At the PBE level, SnPdAu$_2$ [P$\bar{6}$m2] (remark: doubtful) shows a ⟨v$_F$⟩ of 7.261 10⁵ m/s. At the MACE-MPA-0 (machine-learned potential) level, Nb$_2$TiHfN$_4$ [P2/m] (ε$_{biax}$ = -0.75% in the (001) plane) shows an energy relative to the unstrained structure of 1.309 meV atom⁻¹ and a direction-averaged in-plane stress σ$_{ip}$ (positive for tension) of -2.656 GPa. At the MACE-MPA-0 (machine-learned potential) level, ordered Ga$_{0.5}$Al$_{0.5}$P [R3m] (ε$_{biax}$ = +4.5% in the (0001) plane) shows an energy relative to the unstrained structure of 45.72 meV atom⁻¹ and a direction-averaged in-plane stress σ$_{ip}$ (positive for tension) of 7.343 GPa. According to PBE, Cd3Be3SSe5 [P3m1] (-1.5% biaxial strain in the (0001) plane) has an atomic volume of 22.1 Å^3/atom. At the PBEsol level, CSi$_7$ [R3] shows an atomic volume of 15.6 Å^3/atom. According to rev-vdW-DF2, SnWTe$_4$ [P3m1] (4.5 GPa) has an atomic volume of 25.6 Å^3/atom. According to PBE+U, sodium nickel orthophosphate (NaNiPO$_4$) [Pnma] has a largest local magnetic moment (spin contribution) of 1.790 μB. At the PBEsol level, Zn$_2$Cd$_2$Se$_2$TeS [P3m1] shows an E$_f$ of -0.53 eV/atom. According to r2SCAN, indium metal (In) [R$\bar{3}$m] has an atomic volume of 26.9 Å^3/atom. Experiment gives In (I4/mmm) a volume of 25.49 Å³/atom (diffraction). At the PBE level, ordered CdS$_{0.75}$Se$_{0.25}$ [Cm] shows a calculated lowest direct bandgap of 0.870 eV. At the PBE+U level, SrLa2Fe2O7 [I4mm] shows a largest local magnetic moment (spin contribution) of 4.190 μB. At the revPBE level, TiHfBa$_2$O$_6$ [P4/mmm] (1.5 GPa) shows an atomic volume of 14.2 Å^3/atom. According to MACE-MPA-0 (machine-learned potential), Au3Cu2Ag3 [P-4m2] (+3% biaxial strain in the (001) plane, other dimensions held) has an energy relative to the unstrained structure of 18.89 meV atom⁻¹ and a direction-averaged in-plane stress σ$_{ip}$ (positive for tension) of 5.547 GPa. According to PBEsol, anatase titanium(IV) oxide ([100]–[001] shear strain: +4.5%) has a lowest optical phonon frequency at Γ (imaginary shown as negative) of 139.7 1/cm, a one-third of the trace of the high-frequency dielectric tensor of 6.719 and an orientationally averaged refractive index in the long-wavelength limit of 2.592. When unstrained TiO2 (anatase, I41/amd) is measured, the electronic permittivity is 6.25 (single crystal, from square of refractive index) and the refractive index is 2.6 (at 589 nm, single value). At the PBEsol level, ordered Sn$_{0.25}$Si$_{0.75}$ [R3m] shows an atomic volume of 23.3 Å^3/atom. According to r2SCAN, Cr$_4$MgSe$_8$ [R3m] (same cell size and shape as MgCr$_4$S$_8$) has a net magnetic moment μ of 0.79 Bohr magnetons per atom. At the PBE level, Nb$_2$MoHf$_2$N$_5$ [I4mm] (same cell size and shape as Hf$_2$ZrNb$_2$N$_5$) shows an average nearest-neighbor distance of 2.202 Å and a mean Mo-site bond distance (CN = 6) of 2.262 Å. According to PET-OMAD-S (machine-learned potential), Ga$_3$PAsSb [P3m1] has an atomic volume of 23.6 Å^3/atom. According to PBE, Ti3C2Si [P63/mmc] (+1.5% biaxial strain in the (0001) plane) has a calculated VBM–CBM gap of 0.00 eV. Experiment gives unstrained Ti3C2Si (P63/mmc) a band gap of 0 eV (a metal, no gap). At the PET-MAD-S 1.6 (machine-learned potential) level, HfSi$_4$C$_5$ [I$\bar{4}$] shows an elastic stiffness constant C$_{44}$ of 153.7 GPa. According to PBEsol, Zr$_2$PbSrO$_6$ [Pmm2] has a conduction-band effective mass of 0.64 m₀. According to RPBE, MnSbO$_3$ [R3m] has a density of states N(E) averaged over approximately E$_F$ ± 0.2 eV of 0.140 states/eV per atom, a spin polarization near the Fermi level of 100 % and a largest local magnetic moment (spin contribution) of 3.705 μB. At the PBEsol level, CuGdSb [P6$_3$/mmc] (remark: doubtful) shows a density of states N(E) averaged over approximately E$_F$ ± 0.2 eV of 1.317 states/eV per atom and a spin polarization near the Fermi level of -62.18 %. According to PBEsol, HgAgN [P$\bar{6}$m2] has an atomic volume of 18.4 Å^3/atom. According to r2SCAN, silver indium tungsten oxide (AgInW$_2$O$_8$) [P2/c] has an atomic volume of 12.6 Å^3/atom. In experiments on AgInW2O8 (P2/c), the volume is 12.95 Å³/atom (diffraction). According to LDA, orthorhombic lanthanum orthotantalate (under biaxial strain of +1.5% in the (001) plane, other dimensions fixed) has a conduction-band effective mass of 1.22 m₀. According to PBEsol, AlGaYN$_3$ [Imm2] (ε$_{biax}$ = +2.4% in the (001) plane) has an atomic volume of 11.3 Å^3/atom. At the PBE+D3(BJ) level, ZnBeSeTe [Pmm2] (ε$_{biax}$ = +1.2% in the (100) plane) shows a calculated VBM–CBM gap of 1.31 eV. At the MACE-MPA-0 (machine-learned potential) level, Hf2ZrNbO8 [Pmm2] (+2.4% biaxial strain in the (010) plane, other dimensions held) shows an energy relative to the unstrained structure of 15.29 meV atom⁻¹ and a direction-averaged in-plane stress σ$_{ip}$ (positive for tension) of 8.200 GPa. According to PBE, Hf$_4$CN$_3$ [C2/m] (ε$_{biax}$ = -1.5% in the (001) plane) has a density of states N(E) averaged over approximately E$_F$ ± 0.2 eV of 0.256 states/eV per atom and a direction-averaged in-plane stress σ$_{ip}$ (positive for tension) of -8.726 GPa. According to PBEsol, Ta2SeS [P-6m2] has a density of states N(E) averaged over approximately E$_F$ ± 0.2 eV of 0.649 states/eV per atom and a ⟨v$_F$⟩ of 5.222 10⁵ m/s. According to PBEsol, In$_9$ScLa$_2$ [P$\bar{3}$m1] has a lattice constant a of 6.552 Å, a unit-cell edge length c of 8.009 Å, a density of 7.563 g/cm³, an average nearest-neighbor distance of 3.197 Å, a shortest In–neighbor distance in the first coordination shell of 3.170 Å and a maximum first-shell bond length around indium of 3.412 Å.